DFT results

At the DFT-LDA level, Sn2P3O10 (Cm, #8) (remark: doubtful: it includes the strain energy of another functional's geometry) shows a formation energy of -2.18 eV/atom.
At the DFT-LDA level, Hf11Mo (Immm) shows a density of states within about 0.4 eV of the Fermi level of 1.213 states/eV per atom.
At the DFT (PBEsol) level, Co4Pt5Cu intermetallic (P4/mmm, #123) shows a longitudinal speed of sound in a polycrystal of 4.964 km/s, a transverse speed of sound in a polycrystal of 2.667 km/s and an elastic Debye temperature of 376.8 K.
According to DFT (PBEsol), Ag2HfS2Se (C2/m, #12) (remark: doubtful) has an electron effective mass of 0.39 m_e.
At the r2SCAN meta-GGA level, layered LiNbO2 (+1.5% axial strain in the [1-100] direction) shows an electron effective mass of 1.33 m_e.
According to r2SCAN+D3(BJ), C12H10Cl2HgN2O4 (P-1) has an electron effective mass of 5.36 m_e.
At the SevenNet-l3i5 (machine-learned potential) level, 6H-SiC (P63mc) (started as P63mc (form 2)) shows a volume of 10.5 Å³/atom. Experimentally, it has a volume of 10.36 Å³/atom (6-layer polytype, diffraction).
According to rVV10, Na2H16SO12 (P-1) (+2.25% biaxial strain in the (001) plane, other dimensions held) has an energy relative to the unstrained cell of 1.801 meV/atom and a mean in-plane stress, positive in tension of 1.422 GPa.
According to MACE-MPA-0 (machine-learned potential), Pd2PtNi3 intermetallic (R-3m, #166) has a shear modulus (Hill average) of 67.03 GPa, a Young's modulus (Hill average) of 179.7 GPa, an elastic constant C11 of 282.6 GPa, an elastic constant C12 of 154.8 GPa, an elastic constant C13 of 125.7 GPa and an elastic constant C33 of 309.1 GPa.
At the DFT (PBEsol) level, the vanadium gallium boride V2GaB (P63/mmc, #194) (constrained to the V2GaC lattice) shows a bulk modulus of 210 GPa.
At the WC level, the magnesium gold indium sulfide Mg2AuInS4 (Fmm2, #42) shows a calculated band gap of 1.05 eV.
At the DFT (PBEsol) level, Zr3Pd5 intermetallic (P4/mmm, #123) (constrained to the Ti3Pd5 lattice) shows a density of states within about 0.2 eV of the Fermi level of 0.544 states/eV per atom.
At the DFT (PBEsol) level, pyrite-type PtN2 (biaxially strained by +0.8% in the (001) plane) shows an energy relative to the unstrained cell of 2.778 meV/atom and a mean in-plane stress, positive in tension of 6.588 GPa.
According to SevenNet-l3i5+D3(BJ) (machine-learned potential), Ga5Al3Se5S3 (P3m1, #156) (+0.75% axial strain in the [1-100] direction) has an energy relative to the unstrained cell of 0.308 meV/atom and a uniaxial stress, positive in tension of 0.558 GPa.
According to DFT (PBEsol), Nb2TaMo intermetallic (Fm-3m, #225) (constrained to the Nb2WMo lattice) has a calculated band gap of 0.00 eV.
According to r2SCAN meta-GGA, MnP-type ZrTe (Pnma) (at 2 GPa) has a lattice constant a of 7.397 Å, a lattice constant b of 3.776 Å, a lattice constant c of 6.950 Å, a density of 7.487 g/cm³, a mean distance to the nearest neighbour of 2.871 Å and a shortest distance from Te to its first shell of neighbours of 2.871 Å. Experimentally, ZrTe (Pnma) has a = 7.391, b = 3.772, c = 6.943 Å (293 K, diffraction, on the paper's own axes).
At the DFT (PBEsol) level, Ru6CoAl intermetallic (Pm-3, #200) shows a density of states within about 0.2 eV of the Fermi level of 1.414 states/eV per atom, a spin polarisation near the Fermi level of -1.61 % and a largest spin moment on one atom of 1.472 μB.
At the r2SCAN+rVV10 level, Pd6AgAuZn4 intermetallic (I4/mmm, #139) shows a density of states within about 0.4 eV of the Fermi level of 0.230 states/eV per atom.
At the AM05 level, Zr2IrAu intermetallic (Pmc21, #26) (remark: doubtful: it includes the strain energy of another functional's geometry) shows a formation energy of -0.71 eV/atom.
At the r2SCAN meta-GGA level, Fe7Ni3 (C2/m) (remark: doubtful: it includes the strain energy of another functional's geometry) shows a formation energy of 0.02 eV/atom.
According to HSE06+BSE, the calcium strontium tantalum oxide Ca3SrTa2O9 (P-3m1, #164) has a refractive index at 589 nm with excitons of 1.999.
At the r2SCAN meta-GGA level, the copper silver titanium telluride Cu3AgTiTe4 (I222, #23) (biaxially strained by -2.4% in the (001) plane) shows a volume of 24.4 Å³/atom.
At the r2SCAN meta-GGA level, CoMo2Ru3 intermetallic (P-6m2, #187) (constrained to the WMo2Ru3 lattice) shows a magnetic moment of 0.38 μB/atom.
At the r2SCAN meta-GGA level, TiAl3-type Pd3In (I4/mmm) shows a volume of 16.1 Å³/atom.
At the HSE06+D3 level, BTe3O3F15 (P63/m, #176) (+3% biaxial (0001) strain at constant perpendicular cell length) shows a calculated smallest direct gap of 6.471 eV, an energy relative to the unstrained cell of 0.874 meV/atom and a mean in-plane stress, positive in tension of 0.824 GPa.
According to rVV10, B2 CoFe (Pm-3m) (+1.6% uniaxial strain along [001]) has a volume of 11.7 Å³/atom. In the lab, unstrained CoFe (Pm-3m) shows a volume of 11.66 Å³/atom (diffraction).
At the HISS level, PdFe8Pt3 intermetallic (P2/m, #10) (remark: doubtful: the cell isn't fully relaxed) shows a calculated band gap of 0.00 eV.
At the HSE06 hybrid DFT level, Fe5Ni4Si3 (C2/m) shows a density of states within about 0.4 eV of the Fermi level of 0.347 states/eV per atom, a spin polarisation near the Fermi level of -27.23 % and a largest spin moment on one atom of 2.980 μB.
According to DFT (PBEsol), MgYAu2 intermetallic (Amm2, #38) has a bulk modulus of 82 GPa.
At the rVV10 level, C18H10F2N2O4 (P-1, #2) shows a formation energy of -0.34 eV/atom.
According to evGW@r2SCAN, the rubidium vanadium telluride Rb3VTe4 (I-43m, #217) (constrained to the K3VTe4 lattice) has a calculated smallest direct gap of 2.739 eV.
At the DFT (PBEsol) level, MoRh3Al2 intermetallic (P4/mmm, #123) (+0.75% axial strain in the [001] direction) shows an energy relative to the unstrained cell of 0.667 meV/atom and a uniaxial stress, positive in tension of 1.736 GPa.